First-principles data

formula & symmetry & case & method & remark & result & lab value \\
\hline
trigonal ordered GaAs0.5Sb0.5 & P3m1 & - & PET-OMAD-S (machine-learned potential) & without LO-TO splitting & highest optical phonon frequency at Γ 244 1/cm & - \\
orthorhombic Ta2HfW3 & Cmmm & - & optB88-vdW & - & electronic DOS in a window of about ±0.2 eV centered on the Fermi energy 0.953 states/eV per atom & - \\
V3PtN & Pmmm & - & r2SCAN+SOC & - & enthalpy of formation -0.82 eV per atom & - \\
monoclinic PbSi5 & C2/m & - & LMBJ & - & hole effective mass (harmonic mean over directions) 0.188 m0 & - \\
CsYIn2Br5Cl & P1 & - & GGA-PBEsol & - & enthalpy of formation -1.52 eV per atom & - \\
rhombohedral CaNi4O8 & R-3m & uniaxial [0001] strain of -0.5% & PBEsol+DMFT & - & largest local d moment surviving at long times in the paramagnet 1.770 Bohr magnetons; largest instantaneous d-electron local moment 1.838 Bohr magnetons & - \\
orthorhombic ZrNbAl6 & Cmmm & - & r2SCAN meta-GGA & - & mass per unit volume 4.336 g/cm3; mean nearest-neighbour (NN) spacing 2.733 angstrom; lattice parameter a 5.487 angstrom; b 8.786 angstrom; unit cell dimension c 5.497 angstrom; mean bond length between the Zr site and its 12 nearest neighbours 2.874 angstrom & - \\
monoclinic MgCdTeS & Pm & - & GGA-PBEsol & - & enthalpy of formation -0.72 eV per atom & - \\
Z-phase NbCrN & - & - & SevenNet-0 (machine-learned potential) & without LO-TO splitting & highest optical phonon frequency at Γ 507 1/cm & - \\
rhombohedral magnesium carbodiimide (MgCN2) & R-3m & uniaxial [0001] strain of +1% & HSE06 hybrid DFT & - & lattice parameter a 3.261 angstrom; unit cell dimension c 14.24 angstrom; mass per unit volume 2.443 g/cm3; mean nearest-neighbour (NN) spacing 1.469 angstrom; minimum first-shell distance around C 1.223 angstrom; distance from carbon to the furthest atom in its first coordination sphere 1.223 angstrom & unstrained MgCN2 (R-3m): a = 3.273, c = 14.128 Å (powder X-ray diffraction) \\
tetragonal Cs2SCl4IBr & I4mm & - & r2SCAN meta-GGA & - & mass per unit volume 3.602 g/cm3; mean nearest-neighbour (NN) spacing 2.711 angstrom; lattice parameter a 7.773 angstrom; unit cell dimension c 9.867 angstrom; mean bond length between the Cs site and its 12 nearest neighbours 3.774 angstrom & - \\
orthorhombic distrontium stannate (Sr2SnO4) & Cmce & (100) in-plane biaxial strain of -2% & HSE06 hybrid DFT & - & lattice parameter a 5.809 angstrom; b 12.22 angstrom; unit cell dimension c 5.699 angstrom; mass per unit volume 5.875 g/cm3; mean nearest-neighbour (NN) spacing 2.122 angstrom; minimum first-shell distance around O 2.025 angstrom & - \\